DFT results

formula  space group  case  method  remark  result  measured
zinc-blende gallium bismuthide  -  -  PET-MAD-S 1.6 (machine-learned potential)  -  atomic volume 32.1 Å³/atom  -
zinc-blende aluminum phosphide  F-43m, No. 216  -2% biaxial strain in the (001) plane  PBEsol  -  strain-induced change in total energy 6.701 meV per atom; ⟨σ∥⟩ (tension positive) -2.682 GPa  -
monoclinic MoReTe4  Cm, No. 8  -  rev-vdW-DF2  -  atomic volume 25.8 Å³/atom  -
trigonal ordered Cd0.375Zn0.625S  P3m1, No. 156  +1% uniaxial strain along [1-100]  HSEsol  -  calculated minimum direct band gap 2.191 eV  -
monoclinic Ta2SbAsS10  Pm, No. 6  at 10 GPa  MACE-MPA-0 (machine-learned potential)  -  atomic volume 18.4 Å³/atom  -
orthorhombic ordered W0.5Mo0.5  Cmmm, No. 65  -  PBE  -  near-Fermi-level density of states (DOS, window half-width ≈ 0.2 eV) 0.532 states/eV per atom; ⟨vF⟩ 7.751 10⁵ m/s  -
rock-salt ZnO  Fm-3m  -3% biaxial strain in the (110) plane, other dimensions held  PBEsol  -  strain-induced change in total energy 27.74 meV per atom; ⟨σ∥⟩ (tension positive) -14.86 GPa  -
w-BN  P63mc  -1.6% uniaxial strain along [11-20]  PET-OMAD-S (machine-learned potential)  -  strain-induced change in total energy 4.025 meV per atom; applied uniaxial stress (σ > 0 for tension) -13.87 GPa  -
trigonal ScGe2SbTe5  P3m1, No. 156  -  LDA  doubtful: it includes the strain energy of another functional's geometry  heat of formation -0.39 eV atom⁻¹  -
tetragonal ordered Ga0.8Al0.2N  I-4, No. 82  -  PET-MAD-S 1.6+D3(BJ) (machine-learned potential)  -  atomic volume 11.1 Å³/atom  -
monoclinic ordered GaP0.625As0.375  Pm, No. 6  -  PET-OMat-S (machine-learned potential)  -  heat of formation -0.37 eV atom⁻¹  -
1T-hafnium disulfide  -  -  PET-OMAD-S+D3(BJ) (machine-learned potential)  -  c44 19.74 GPa; Hill-averaged Poisson ratio 0.227  -
cubic aluminum antimonide (AlSb)  F-43m, No. 216  -  PET-MAD-S 1.6 (machine-learned potential)  -  atomic volume 29.6 Å³/atom  volume 28.86 Å³/atom (diffraction)
trigonal ordered Ga2.5Al0.5N2As  P3m1, No. 156  +2.25% shear strain between [0001] and [1-100]  PET-MAD-S 1.6 (machine-learned potential)  -  strain-induced change in total energy 1.272 meV per atom; τ_shear 1.254 GPa  -
trigonal In6PAs5  P3m1, No. 156  -  SCAN  -  calculated minimum direct band gap 0.208 eV  -
rhombohedral InB3P4  R3m, No. 160  -  PBE  -  atomic volume 15.2 Å³/atom  -